Computed values

A sheet of MoS2 (+2% uniaxial strain along a shortest lattice vector) was studied in PBE+SOC, where its electron affinity equals 4.43 eV. NbWO$_5$ (#107) was studied in DFT (PBEsol), where its density of states within about 0.2 eV of the Fermi level equals 0.271 states/eV per atom. CsMn$_2$P$_2$ (#139) (biaxial ε$_∥$ = -1.5%, (110) plane) was studied in DFT (PBE), where its strain normal to the (110) plane equals 0.473 %. Within HSEsol, Ag$_5$PS$_4$ (#36) is found to have a computed smallest direct gap of 1.696 eV. Within DFT (PBEsol), MgZnO2 (R3m) (at 2 GPa) is found to have a lowest optical phonon at the zone centre (negative if imaginary) of 113.9 cm⁻¹ and a mean electronic relative permittivity of 3.843. As measured, unstrained LaRhAs (I41md) has a volume of 21.84 Å³/atom (diffraction). Within DFT (PBEsol), LaRhAs (#109) (ε_[110] = -1.5%, uniaxial) is found to have a volume of 21.3 Å³ per atom. Within DFT (PBE), In$_2$Al$_2$AsSb$_3$ (#44) (pressure: 0.5 GPa) is found to have a computed band gap of 0.00 eV. Within DFT (PBE), TmVSi$_2$ (#141) (remark: 4f levels left out) is found to have a computed gap between filled and empty bands at the mesh's k-points, which can be wider than the band gap (0 if under 0.1 eV) of 0.00 eV. Within SCAN, Cd$_3$ZnSe$_4$ (#156) (ε_[11$\bar{2}$0] = +4.5%, uniaxial) is found to have a mean electron mass of 0.10 electron masses. SrCaCo$_2$O$_5$ (#47) (biaxial ε$_∥$ = -0.8%, (001) plane) was studied in DFT (PBEsol), where its volume equals 11.4 Å³ per atom. Within DFT-LDA, NaLiTa2O6 (Fm-3m) (remark: doubtful) is found to have a hole mass (harmonic mean over directions) of 1.599 m_e. Measurements on unstrained TiO2 (anatase, I41/amd) find a refractive index of 2.52 (powder, pigment). Measurements on unstrained TiO2 (rutile, P42/mnm) find an electronic permittivity of 7.37 (weighted mean over directions). titanium dioxide (#180) (biaxial ε$_∥$ = +2%, (10$\bar{1}$0) plane) was studied in DFT (PBEsol), where its mean electronic relative permittivity equals 3.681 and its long-wavelength refractive index (mean over directions) equals 1.919. ZrGe$_3$O$_8$ (#21) (biaxial ε$_∥$ = -2%, (100) plane) was studied in DFT (PBE), where its mean electron mass equals 0.37 electron masses. In the lab, BN (F-43m) shows a volume of 5.91 Å³/atom (diffraction). Within DFT-LDA, BN (F-43m) is found to have a volume of 5.8 Å³ per atom. HfTi2C3 (P-3m1) was studied in WC, where its energy of formation equals -0.97 eV per atom. In experiments on CsCdCl3 (P63/mmc), the optical gap is 4.75 eV (optical absorption). Within PBEsol+D3, cubic cesium cadmium chloride is found to have a computed band gap of 1.73 eV. NbMo (#221) was studied in DFT (PBE) (remark: without LO-TO splitting), where its top optical phonon equals 248 cm⁻¹. Ti5Co11 (P4mm) was studied in MEAM (force field) (remark: without LO-TO splitting), where its top optical phonon equals 353 cm⁻¹. Within PET-OMAD-S (machine-learned potential), Mg$_2$CuPAs (#156) is found to have a volume of 18.1 Å³ per atom. Co$_3$HgC (#221) was studied in revPBE, where its net moment equals 0.28 μB per atom. W3Zr2Si4 (C2/m) was studied in DFT (PBE), where its density of states within about 0.2 eV of the Fermi level equals 0.568 states/eV per atom. Nb$_2$Mo$_2$CO$_3$ (#156) was studied in SCAN (remark: doubtful: it includes the strain energy of another functional's geometry), where its energy of formation equals -1.08 eV per atom. SnSiO$_4$ (#216) was studied in HSE06@PBE, where its computed smallest direct gap equals 4.695 eV. TaWN$_2$ (#25) (biaxial ε$_∥$ = -1.5%, (001) plane) was studied in DFT (PBE), where its volume equals 10.4 Å³ per atom.